DFT results

| compound | symmetry | system | functional | remark | static dielectric constant κ | expt. |
|---|---|---|---|---|---|---|
| Na2CdSiSe4 | I-42m | - | r2SCAN+D3(BJ) | - | 13 | - |
| Au2HPS4 | P1 | +3% biaxial strain in (001), no Poisson relaxation | DFT-r2SCAN | - | 5 | - |
| MgCdO2 | R3m | - | DFT-PBEsol | doubtful | 9 | - |
| CsAuTe3 | C2/c | - | DFT-r2SCAN | doubtful | 11 | - |
| Mg4SeTe3 | I-42m | (001) biaxial strain, ε = -1.6% | DFT-PBEsol | - | 8 | - |
| Mg5S3Se2 | Cm | +2.4% biaxial strain in (001), no Poisson relaxation | DFT-r2SCAN | - | 7 | - |
| AlInGaAsP2 | C2221 | - | DFT-PBEsol | doubtful | 13 | - |
| antifluorite Mg2C | - | (110) biaxial strain, ε = +2.25% | DFT (LDA) | - | 18 | - |
| scheelite-type YVO4 | - | +1% [001] uniaxial strain | DFT-r2SCAN | - | 16 | unstrained YVO4 (I41/amd): static permittivity 11.03 (polycrystal, microwave TE01δ resonator) |
| Sr3PCl3 | Pm-3m | - | DFT-PBEsol | - | 10 | - |
| ZnZrF6 | R-3 | -0.8% uniaxial strain along [0001] | DFT-r2SCAN | - | 7 | - |
| Mg3Zn2Se2Te3 | Imm2 | - | DFT-PBEsol | - | 9 | - |